[r²SCAN+rVV10] Ce7N8Te2 [C2/m, monoclinic]: magnetization M = 0.0 μB per atom
[our DFT code (r²SCAN)] Cu2O, doped with 10^15.1 cm⁻³ Ca, grown at 840 °C with anion share 1: log₁₀ of the charge carried by compensating defects in e per cm³ = 15.84
[r²SCAN+rVV10] Li4Re4O7SeF16 [Pm]: volumetric mass density = 5.15 g/cm3, energy relative to competing phases = 28 meV atom⁻¹, energy of cohesion = 4.67 eV/atom
[r2SCAN] La2GdLuO6 [P21/c]: heat of formation = -3.7 eV/atom
[r2SCAN] RuIr(011) [Pmma, orthorhombic]: work function φ = 5.2 eV
[PBEsol] SiB2O5 [P-421m, tetragonal]: volume = 17 Å^3/atom
[HSE06] ThTeF2 [I-4m2]: calculated E_gap = 3.5 eV
[the study of a defect (r²SCAN+rVV10, against HSE06's band edges)] Cs3GaSe3 [P21/c, monoclinic], As_Se defect: defect formation energy (DFE) with EF at the center of the band gap, under defect-favoring growth conditions = 0.63 eV
[HSE06] cesium tetrachlorozincate (Cs2ZnCl4) [P21/m, monoclinic]: calculated minimum direct band gap = 6.03 eV
[PBE] KCu2Au4(001) [P4/mmm, tetragonal], another termination: surface formation energy = 0.5 J/m^2
[the study of a defect (r²SCAN+rVV10, against HSE06's band edges)] LiBaIn2I5 [Cmc21], interstitial H: defect formation energy (DFE) with EF at the center of the band gap, under defect-favoring growth conditions = 1.69 eV, defect formation energy of interstitial hydrogen in the +1 charge state for EF at the top of the valence band = 0.43 eV
[r2SCAN] K2ZnSi2O6 [C2221, orthorhombic]: calculated E_gap = 4.7 eV
[PBEsol] ⅔ H + ⅓ OH on the Si face of 3C-SiC(111) at −0.5% strain (remark: counted from the hydrogen-terminated face): Δ(surface stress) = 0.0262 N/m
[an optimally tuned hybrid (PBE-based)] MgPdF6 [R-3]: short-range HFX fraction αSR (tuned) = 38.4 %, Wannier spread Ω of the orbital used for tuning = 3.16 Å²
[r2SCAN] CsTaNbS4 [Pmm2, orthorhombic]: heat of formation = -1.4 eV/atom
[G0W0 from r²SCAN (with r²SCAN's spin-orbit coupling added)] Cs2BiCl4F [P4/mmm]: calculated smallest direct gap from G0W0 with spin-orbit coupling = 4.72 eV, calculated energy difference between the lowest direct and fundamental quasiparticle gaps (G₀W₀ including spin–orbit coupling) = 0.12 eV
[r²SCAN+rVV10] Y2OsHg [Fm-3m], (100) surface (remark: perhaps lowered by a distortion): surface formation energy = 1.4 J/m^2
[r2SCAN] tetragonal rutile tin dioxide: G = 98 GPa, modulus of elasticity = 255 GPa; vs experiment: shear modulus 101.8 GPa (rutile), Young's modulus 263 GPa (298 K)
[r²SCAN+rVV10] baddeleyite-type tantalum oxynitride: volumetric mass density = 11.02 g/cm3, energy relative to competing phases = -81 meV atom⁻¹, energy of cohesion = 7.57 eV/atom
[r²SCAN+rVV10] Pa3Bi(101) [I4/mmm, tetragonal]: surface formation energy = 1.7 J/m^2
[PBEsol] 3-micron-thick Al3InP4 with 1E15/cm³ doping: mixing enthalpy ΔH_mix relative to the binaries = 8.6 meV atom⁻¹
[VASP (PBEsol with hybrid band edges)] B-doped diamond (C) with N_B = 10^19.6 cm⁻³ and T_growth = 1100 °C (remark: in holes, at the solubility limit): base-10 logarithm of the doping limit per cm³ = 15.86
[HSE06] BaGa2SiTe6 [I422, tetragonal]: calculated minimum direct band gap = 1.25 eV
[r²SCAN+rVV10] CdZnSe2 [P-4m2, tetragonal]: magnetization M = 0.0 μB per atom
[LDA] TiNb5B6S6 [P31m], compare: mixture: V_LDA = 13.18 Å^3/atom, LDA formation energy = -1.067 eV/atom
[r2SCAN] Zr7Pd13 [C2/m, monoclinic]: magnetization M = 0.0 μB per atom
[PBE] Ag–Bi alloy (Bi content: 0.2%, crystallite size: 80 nm, grain boundary type: Σ5(100) twist): segregation energy (E_segr) = -0.271 eV
[HSE06] PbZrSi2O8 [I-4]: calculated minimum direct band gap = 3.05 eV
[r2SCAN] ZnBe2O3(110) [Cmc21, orthorhombic]: surface formation energy = 1.1 J/m^2
[r2SCAN] hexagonal molybdenum phosphide(10-10): surface formation energy = 2.3 J/m^2
[HSE (25% exact exchange in Si, 33% in Ge) defect energies in mass action] Ge:Ga (N_Ga = 10^19.8 cm⁻³, T_growth = 900 °C) (remark: in holes, at the solubility limit): base-10 logarithm of the doping limit per cm³ = 20.72
[DD-r²SCANH with spin-orbit coupling] cesium nonachlorodibismuthate (Cs3Bi2Cl9) [R3m, rhombohedral]: calculated E_gap = 4.6 eV; vs experiment: Cs3Bi2Cl9 (Pnma): optical gap 3.28 eV (the energy of the exciton peak, at room temperature, by spectroscopic ellipsometry, on a single crystal)